- zinc-blende SiGe (space group F-43m), +1.2% biaxial strain in the (110) plane: PBE+rVV10L volume 22.4 A^3/atom
- ordered In0.25Ga0.75Te0.125Se0.875 (space group P3m1, #156), +5.4% shear strain between [1-100] and [0001]: HSE06@PBE theoretical electronic band gap 0.98 eV
- ordered Na2S0.5Se0.5 (space group P4/mmm, #123): GGA-PBEsol theoretical minimum vertical band gap 2.165 eV
- ordered InGa0.5Al0.5Se3 (space group P-6m2, #187): PBEsol+D3(BJ)-ATM (remark: without LO-TO splitting) maximum zone-center phonon frequency (no LO-TO splitting) 368 1/cm
- Al3B5As8 (space group Pm): PBE+D3(BJ) volumetric mass density 4.708 g/cm³, average nearest-neighbor distance ⟨dNN⟩ 2.078 Å, cell length a 6.200 Å, unit-cell parameter b 3.295 Å, lattice parameter c 12.74 Å, ∠(a, c) of the conventional cell 95.68 °
- GaTe2Tl (space group R-3m, #166): revPBE+D3 (remark: doubtful) ⟨vF⟩ 6.786 10⁵ m/s
- HfS2, isolated sheet: HSE VBM depth below vacuum 6.89 eV
- BiK2NbO6 (space group Fm-3m, #225): GGA-PBEsol (remark: doubtful: it includes the strain energy of another functional's geometry) formation energy from the elements -1.89 eV atom⁻¹
- zinc-blende NSc: GGA-PBE volume 14.6 A^3/atom [lab value: NSc (Fm-3m): volume = 10.94 Å³/atom (diffraction)]
- AlI3, isolated sheet, +3% biaxial strain in its plane: GGA-PBEsol E_vac − E_CBM 3.87 eV
- AlAs3Ga2 (space group P3m1, #156): PBE+D3(BJ) theoretical minimum vertical band gap 0.761 eV
- GaLa4LiO8 (space group C2/m, #12): SevenNet-0+D3(BJ) (machine-learned potential) volume 13.4 A^3/atom
- Nb2Pd3Se8 (space group Pbam, #55), at 6 GPa: TPSS theoretical minimum vertical band gap 0.312 eV
- AsF5InO (space group C2/m, #12): SevenNet-0 (machine-learned potential) formation energy from the elements -1.98 eV atom⁻¹
- InGaSe2 (space group R3m): r2SCAN+D3(BJ) (remark: without LO-TO splitting) maximum zone-center phonon frequency (no LO-TO splitting) 270 1/cm
- Cs2Mg3N2Se (space group P6/mmm): MACE-MPA-0 (machine-learned potential) lowest q = 0 optical phonon frequency ν_opt (minus sign if imaginary) -174.5 1/cm
- O4TiW (space group Pmmm, #47), +3% biaxial strain in the (100) plane: r²SCAN cell length a 2.790 Å, unit-cell parameter b 6.962 Å, lattice parameter c 6.978 Å, volumetric mass density 7.245 g/cm³, average nearest-neighbor distance ⟨dNN⟩ 1.990 Å, shortest W–neighbor distance in the first coordination shell 1.980 Å
- GeSb2Te4 (space group R-3m): LDA density of states within about 0.2 eV of the Fermi energy 0.317 states/eV per atom
- AlGaMgO4 (space group R3m, #160), at 9 GPa: r²SCAN hole eff. mass (directional harmonic avg.) 1.157 m₀
- Cd3Zn2S5 (space group I4/mmm): GGA-PBEsol volume 18.2 A^3/atom
- InLiO2 (space group I4_1/amd, #141), +1.2% biaxial strain in the (001) plane: GGA-PBEsol theoretical electronic band gap 1.96 eV [lab value: InLiO2 (I41/amd): optical gap = 4.0 eV (from a Tauc plot, at an unstated temperature, by diffuse reflectance, on a powder)]
- ordered Na0.5Li0.5NbO3 (space group R3, #146), -1% uniaxial strain along [0001]: GGA-PBEsol volume 11.3 A^3/atom
- Ba2ZrTiO6 (space group P4/mmm), -0.8% uniaxial strain along [001]: PET-OMAD-S (machine-learned potential) volume 13.5 A^3/atom
- MnP-type NiSi, -1% biaxial strain in the (001) plane: GGA-PBEsol volume 11.7 A^3/atom [lab value: unstrained NiSi (Pnma): volume = 12.10 Å³/atom (diffraction)]
- FeMn4NiO8 (space group P1, #1): r²SCAN largest local magnetic moment (spin contribution) 4.320 μB
- CuGaO2 (space group P3m1, #156): r²SCAN density of states within about 0.2 eV of the Fermi energy 0.330 states/eV per atom, ⟨vF⟩ 1.742 10⁵ m/s, spin polarization near EF -58.78 %, largest local magnetic moment (spin contribution) 0.185 μB
- CoLi2Se2 (space group P-4m2, #115): GGA-PBEsol (remark: not the ground state) net spin moment 0.52 Bohr magnetons per atom
- white tin (Sn): GGA-PBE (remark: without LO-TO splitting) maximum zone-center phonon frequency (no LO-TO splitting) 117 1/cm [lab value: highest zone-centre phonon = 125.1 cm⁻¹ (beta-Sn, body-centred tetragonal, 300 K, Raman scattering)]
- Ga8Te3Se3S2 (space group Cm), +4.5% uniaxial strain along [010]: SevenNet-0+D3(BJ) (machine-learned potential) volume 26.4 A^3/atom
- O8Ru3Ti (space group P2/m, #10), -1% biaxial strain in the (001) plane: GGA-PBE density of states within about 0.4 eV of the Fermi energy 0.603 states/eV per atom
- PbSnSTe (space group P4/mmm), at 3 GPa: GGA-PBE volume 28.9 A^3/atom
- S4VW (space group P-6m2, #187), -3% biaxial strain in the (0001) plane: PBE+D3(BJ) net spin moment 0.10 Bohr magnetons per atom